Calculated properties

Within r²SCAN, lithium rhodanide (LiSCN) (space group Pnma) is found to have a cell volume per atom of 15 Å3/atom. Within r²SCAN, alpha-sodium thiophosphate is found to have a cell volume per atom of 21 Å3/atom. In experiments on it, the volume is 21.44 Å³/atom (300 K, diffraction). AgOsO3 (space group Fd-3m) was studied in r²SCAN, where its cell volume per atom equals 13 Å3/atom. NaRh2P2 (space group I4/mmm) was studied in r²SCAN, where its cell volume per atom equals 18 Å3/atom. Within r²SCAN, La3PbH (space group Pm-3m) is found to have a cell volume per atom of 27 Å3/atom. W2PSe4Cl3 (space group R3) was studied in r²SCAN+rVV10, where its cell volume per atom equals 25 Å3/atom. Within r²SCAN+D4, NBrO3 (space group Cm) is found to have a cell volume per atom of 17 Å3/atom. Within r²SCAN, ZrNiP (space group Pnma) is found to have a cell volume per atom of 14 Å3/atom. Zr6TcAs2 (space group P-62m) was studied in r²SCAN, where its cell volume per atom equals 20 Å3/atom. BaB2O3F2 (space group P31m) was studied in r²SCAN, where its cell volume per atom equals 11 Å3/atom. Li6BeO4 (space group C2/c) was studied in r²SCAN, where its cell volume per atom equals 8 Å3/atom. YCuAs2 (space group P4/nmm) was studied in r²SCAN, where its cell volume per atom equals 19 Å3/atom. In experiments on it, the volume is 18.67 Å³/atom (293 K, diffraction). Within r²SCAN, Na2Li7As3 (space group P4/mmm) is found to have a cell volume per atom of 16 Å3/atom. Within r²SCAN, YFe2Al10 (space group Cmcm) is found to have a cell volume per atom of 15 Å3/atom. Sc3Mg5Cu5Sn8 (space group R3m) was studied in r²SCAN, where its cell volume per atom equals 22 Å3/atom. Within r²SCAN, Ni3AgN (space group Pm-3m) is found to have a cell volume per atom of 11 Å3/atom. Ag2CrO4 (space group Fddd) was studied in r²SCAN+rVV10, where its cell volume per atom equals 13 Å3/atom. In the lab, Ag2CrO4 (Pnma) shows a volume of 13.99 Å³/atom (diffraction). Within r²SCAN+D4, ZrTe4Se (space group Cmcm) is found to have a cell volume per atom of 33 Å3/atom. Within r²SCAN+rVV10, CrAsTe (space group Pmn21) is found to have a cell volume per atom of 22 Å3/atom. Within r²SCAN, La6ScTl (space group Fm-3m) is found to have a cell volume per atom of 33 Å3/atom. Zr2NbO2N3 (space group Cmcm) was studied in r²SCAN, where its cell volume per atom equals 14 Å3/atom. Li2ZnSe2 (space group P2/m) was studied in r²SCAN+rVV10, where its cell volume per atom equals 19 Å3/atom. Ti3O3N2 (space group Cmcm) was studied in r²SCAN, where its cell volume per atom equals 11 Å3/atom. Within GGA-PBEsol, CaLaN2H (space group R3m) is found to have a cell volume per atom of 14 Å3/atom.